DFT results

Formula  Space group  Case  observed  Method  Remark  ΔEf [eV atom⁻¹]
Zr2Nb4Mo2Si3Ge  C2  -  -  N12  -  -0.67
Cu2NI  P-6m2  -  -  AM05  doubtful: it includes the strain energy of another functional's geometry  0.88
Cs2CuRhF6  Fm-3m  -  -  LAK  -  -2.46
Zr4NbC3N2  R-3m  -  -  PET-OMAD-S (machine-learned potential)  -  -1.35
Li2FeAlO4  Pmn21  -  -  PBEsol  -  -2.17
PtAg3  I4/mmm  -  -  r²SCAN+SOC  -  0.01
In4Al3N2P5  R3m  -  -  r2SCAN  -  -0.36
VPt5Ag2  I4/mmm  -  -  HSE06  doubtful: it includes the strain energy of another functional's geometry  -0.27
TiPd3  Pmmn  -  TiPd3 (P63/mmc): formation enthalpy = -260 kJ/mol  MACE-MPA-0 (machine-learned potential)  -  -0.60
Na2ScInCl6  R3  R3 order with 50% unlike pairs  -  WC  doubtful: it includes the strain energy of another functional's geometry  -1.86
Ba2GaSnAs  P2_1/m  -  -  MACE-MPA-0 (machine-learned potential)  -  -0.76
Hf2W2C3  C2/m  -  -  vdW-DF3-opt1  doubtful: it includes the strain energy of another functional's geometry  -0.63